Simulation summary

Compound, Symmetry, Case, Theory, Remark, Result, experiment
Sr2Nb2O7, Cmc21, -4.5% biaxial strain in the (001) plane, hybrid DFT (HSE06), -, calculated smallest direct gap 4.850 eV, "unstrained Sr2Nb2O7 (layered perovskite, Cmc21): band gap = 4.0 eV"
antifluorite Mg2Pb, -, -, PET-OMat-S (machine-learned potential), -, volume 28 Å³ per atom, "volume = 26.38 Å³/atom (293 K, diffraction)"
YRu, Pm-3m, -2.25% uniaxial strain along [111], DFT-PBEsol, -, volume 19 Å³ per atom, -
Zr2Pd2InAs, I-42d, -, PET-OMAD-S (machine-learned potential), -, elastic constant C44 56.36 GPa; Poisson's ratio (Hill average) 0.330; longitudinal speed of sound in a polycrystal 4.859 km/s; transverse speed of sound in a polycrystal 2.448 km/s; elastic Debye temperature 301.7 K, -
ordered NiSe1.5S0.5, C2/m, C2/m order with 42% unlike pairs, MACE-MPA-0 (machine-learned potential), doubtful: it includes the strain energy of another functional's geometry, formation energy -0.2 eV per atom, -
CoPt3, C2/m, spins up-up-down-down, DFT-PBEsol, -, density of states within about 0.4 eV of the Fermi level 1.489 states/eV per atom; largest spin moment on one atom 1.759 μB; energy relative to the parallel start 207.5 meV per Co atom, "CoPt3 (Cu3Au type, Pm-3m): ordered moment = 1.64 μB (for Co, atomically ordered)"
ordered Si0.5Sn0.5, P63mc, +2% biaxial strain in the (0001) plane, WC, -, lowest optical phonon at the zone centre (negative if imaginary) 45.66 cm⁻¹, -
Zr2MnIr2RhAl2, P-4m2, -, DFT-PBEsol, -, density of states within about 0.2 eV of the Fermi level 0.312 states/eV per atom, -